Simulation summary

[PET-MAD-S 1.6 (machine-learned potential)] hexagonal Nb4 P5 Ta1 (P6̄m2): V/N = 16 Å³ per atom
[GGA-PBEsol] S1 Se1 Zr1, isolated sheet, +2% biaxial strain in its plane: calculated smallest direct gap = 1.239 eV
[PET-MAD-S 1.6 (machine-learned potential)] tetragonal As1 In2 N1 (P4̄m2): elastic stiffness constant C44 = 41.84 GPa, ν (Hill average) = 0.327, empirical Vickers hardness estimate = 5.148 GPa, vL (polycrystal) = 4.606 km s⁻¹, speed of sound (shear waves, polycrystal) = 2.335 km s⁻¹, Debye temperature from elastic constants = 281.8 K
[r²SCAN] orthorhombic B3 Ni1 Pd2 (Cmcm): DOS near EF (about ±0.4 eV) = 0.298 states/eV per atom
[GGA-PBE] tetragonal Ni1 O3 Sb1 (P4mm): V/N = 12 Å³ per atom
[MACE-MPA-0 (machine-learned potential)] fluorite calcium fluoride: V/N = 14 Å³ per atom; vs experiment: volume = 13.59 Å³/atom (diffraction)
[AM05] trigonal C1 N2 Zr3 (P3̄m1): DOS near EF (about ±0.2 eV) = 0.294 states/eV per atom
[GGA-PBEsol] orthorhombic O6 Si2 Zr1 (C222), at 4 GPa: lattice parameter a = 5.129 Å, b lattice parameter = 9.728 Å, length of lattice vector c = 5.957 Å, theoretical density = 2.720 g/cm3, ⟨dNN⟩ = 1.646 Å, shortest Zr nearest-neighbour distance = 1.933 Å